Calculated properties

cubic perovskite cesium manganese trichloride by GAM (remark: doubtful: it includes the strain energy of another functional's geometry) => formation energy -1.65 eV/atom; vs experimental value: CsMnCl3 (CsMnCl3-I, rhombohedral, R-3m): formation enthalpy -228.8 kcal/mol, or -1.984 eV/atom (298 K, solution calorimetry)
Y2Hf2Ir3 in R-3m by SevenNet-0 (machine-learned potential) (remark: doubtful: it relaxed to a cell whose proportions differ from the given one's by over 8%) => formation energy -0.81 eV/atom
BaCuMnTe3 in P21/m by vdW-DF (remark: doubtful: it includes the strain energy of another functional's geometry) => formation energy -0.64 eV/atom
CaCrMnP2 in I-4m2 by r2SCAN (remark: doubtful: it relaxed to a cell whose proportions differ from the given one's by over 8%) => formation energy -0.77 eV/atom
SrAg4Sn in F-43m by r2SCAN => formation energy -0.24 eV/atom
Hg5BeS3Se3 in P3m1 by r2SCAN => formation energy -0.28 eV/atom
BaNiPb2 in Cmcm by LDA => formation energy -0.35 eV/atom
Ru2CoPt4Ag in P4/mmm by r2SCAN => formation energy 0.10 eV/atom
Ba2CaNAs in P4/mmm by r2SCAN => formation energy -1.01 eV/atom
D022 vanadium trialuminide by r2SCAN => formation energy -0.34 eV/atom; vs experimental value: formation enthalpy -111 kJ/mol, or -0.288 eV per atom (at 298 K, by calorimetry)
TiC in P-6m2 by WC => formation energy -0.22 eV/atom; vs experimental value: TiC (NaCl type, Fm-3m): formation enthalpy -185 kJ/mol (298 K)
V2Re7 in P-3m1 by optB88-vdW (remark: doubtful: it includes the strain energy of another functional's geometry) => formation energy -0.02 eV/atom